First-principles data

L11 PtCu | N12 | electronic DOS in a window of about ±0.2 eV centered on the Fermi energy: 0.389 states/eV per atom | ⟨v_F⟩: 7.966 10⁵ m/s | orientationally averaged unscreened plasma frequency: 7.055 eV | in-plane Drude plasma frequency: 7.884 eV | Drude ħω_p (c-axis component): 5.002 eV | directionally averaged resistivity–mean free path product: 8.284 10⁻¹⁶ Ω m²
cubic manganese iron cobalt silicide MnFeCoSi in F4̄3m, #216 | RPA@PBEsol (remark: doubtful: it includes the strain energy of another functional's geometry) | E_form: -0.29 eV/atom
LaCu2Zn2 in I4/mmm, +1% biaxial strain in the (110) plane | PET-OMAD-S (machine-learned potential) | volume per atom: 17.6 Å3/atom
monoclinic ordered EuS₀.₂₅Te₀.₇₅ in C2/m, #12 | HSE06 hybrid DFT | total magnetic moment per atom: 3.50 μB/atom
GeSb2S2Te2 in R3m | r²SCAN+rVV10 (remark: without LO-TO splitting) | highest optical phonon frequency at Γ: 249 cm^-1
orthorhombic Nb-Ni-Cu compound NbNiCu₂ in Pmmn, #59 | DFT (PBEsol) | E_form: -0.06 eV/atom
tetragonal Mg-V-Zr compound Mg₂V₂Zr in I4/mmm, #139 | r2SCAN meta-GGA (remark: not the ground state; doubtful) | electronic DOS in a window of about ±0.2 eV centered on the Fermi energy: 0.951 states/eV per atom
trigonal lanthanum zirconium bismuth oxide LaZrBiO₆ in P312, #149 | DD-r²SCANH+SOC | computed VBM–CBM gap: 4.48 eV
Fe6SnSi in P4/mmm | DFT-LDA | total magnetic moment per atom: 1.30 μB/atom
trigonal CdZn₃S₃Te in P3m1, #156 | DD-r²SCANH | computed VBM–CBM gap: 1.57 eV
tetragonal rubidium magnesium chloride Rb₂MgCl₄ in I4/mmm, #139 | r2SCAN meta-GGA | E_form: -2.25 eV/atom
AgAl4 in R-3m | DFT (PBEsol) | electronic DOS in a window of about ±0.2 eV centered on the Fermi energy: 0.357 states/eV per atom
orthorhombic SeO₂ in Pmc2₁, #26, uniaxial [010] strain of +3%, laterally clamped | HSE06+BSE | E_B of the lowest-lying direct exciton: 1.352 eV | energy of the lowest optically active exciton: 4.187 eV | index of refraction n at a wavelength of 589 nm accounting for electron-hole attraction: 2.097; vs measured: unstrained SeO2 (P42/mbc): refractive index = 1.76 (at 589 nm)
monoclinic Al₂S₂IBr in Cm, #8, shear strain of +1.2% between the [010] and [100] directions | HSE06+D3 | average distance from each atom to its closest neighbor: 2.310 Å | shortest S nearest-neighbour distance: 2.304 Å | first-shell S bond distance (max.): 2.311 Å
tetragonal ordered ZnS₀.₇₅Te₀.₂₅ in P4̄m2, #115 | HSE06 hybrid DFT | computed VBM–CBM gap: 2.07 eV
orthorhombic Na₃SrCa₂AsSb₂ in Amm2, #38 | DFT (PBEsol) (remark: doubtful) | ⟨ε_∞⟩: 9.626 | isotropically averaged refractive index n(λ → ∞): 3.103
hexagonal Zr₄C₂SbS in P6̄m2, #187 | SevenNet-0 (machine-learned potential) | wavenumber of the lowest-lying optical phonon at the Brillouin zone centre (negative if imaginary): 59.26 cm^-1
rhombohedral BaTiO₃ in R3m, #160, +2.25% uniaxial strain parallel to [112̄0] | DFT (PBEsol) | volume per atom: 12.9 Å3/atom; vs measured: unstrained BaTiO3 (R3m): volume = 12.85 Å³/atom (diffraction)
CuInTe2 in I-42d, -3% uniaxial strain along [100], other dimensions held | r2SCAN meta-GGA | wavenumber of the lowest-lying optical phonon at the Brillouin zone centre (negative if imaginary): 48.38 cm^-1
YPbO2Cl in I4mm, on the lattice of LaPbO2Cl | DFT (PBEsol) | computed VBM–CBM gap: 2.70 eV
Heusler TiCo₂Ge | MS1 | volume per atom: 12.2 Å3/atom
tetragonal MoGeSi in P4/mmm, #123 | vdW-DF2 | E_form: 0.13 eV/atom
monoclinic ZnSc₂GeN₄ in Pm, #6 | LC-ωPBE | computed lowest direct bandgap: 7.519 eV
orthorhombic Ca-Ga compound Ca₂Ga₃ in Immm, #71 | HISS | electronic DOS in a window of about ±0.2 eV centered on the Fermi energy: 0.437 states/eV per atom